Compound & Symmetry & Case & Method & Remark & Result & expt. \\
\hline
intermetallic Ru$_{2}$CoAl$_{3}$ & #164 & - & HSE06 & - & DOS within ~0.2 eV of E$_{F}$ 0.297 states/eV per atom & - \\
In$_{2}$Sc$_{4}$CN & #164 & - & LDA (VWN) & - & DOS within ~0.2 eV of E$_{F}$ 0.564 states/eV per atom & - \\
cesium cobalt sulfide (CsCoS$_{2}$) & #71 & - & AM05 & doubtful: it includes the strain energy of another functional's geometry & formation enthalpy -0.73 eV per atom & - \\
zirconium manganese oxide (ZrMn$_{2}$O$_{6}$) & #162 & on the lattice of TiMn2O6 & mTASK & - & magnetic moment per atom 0.67 μ_B/atom & - \\
AlGa$_{2}$PSb$_{2}$ & #156 & on the lattice of Ga2AlPAs2 & r2SCAN & - & mean distance to the closest neighbouring atom 2.383 Å; average distance from the Sb site to its 4 nearest neighbors 2.481 Å & - \\
A15 GaMo$_{3}$ & #223 & - & PBEsol & - & theoretical density 10.01 g/cc; mean distance to the closest neighbouring atom 2.529 Å; lattice parameter a 4.914 Å; average distance from the Ga site to its 12 nearest neighbors 2.747 Å & a = 4.939 Å (65 K, diffraction) \\
cobalt oxide (CoO) & #36 & - & r2SCAN & doubtful: it relaxed to a cell whose proportions differ from the given one's by over 8% & V/N 11.5 Å3/atom & CoO (Fm-3m): volume 9.68 Å³/atom (diffraction) \\
spinel Zn$_{2}$SiO$_{4}$ & - & - & PBEsol & - & V/N 9.7 Å3/atom & Zn2SiO4 (R-3): volume 12.52 Å³/atom (diffraction) \\
In$_{4}$ZnP$_{4}$Se & #160 & - & HSE06 & - & calculated E$_{g}$^dir 1.339 eV & - \\
intermetallic NiCuAl$_{2}$ & #187 & - & LDA & - & DOS within ~0.2 eV of E$_{F}$ 0.355 states/eV per atom; Fermi-surface average of v$_{F}$ 6.171 10⁵ m/s & - \\
K$_{2}$O$_{4}$RbRe & No. 82 & -0.8% biaxial strain in the (001) plane & HSE06 & - & lowest zone-centre optic mode frequency (negative when imaginary) 68.73 1/cm & - \\
Zr5Nb3Pd2 & Amm2 & - & HSE06 & doubtful: it relaxed to a cell whose proportions differ from the given one's by over 8% & formation enthalpy -0.15 eV per atom & - \\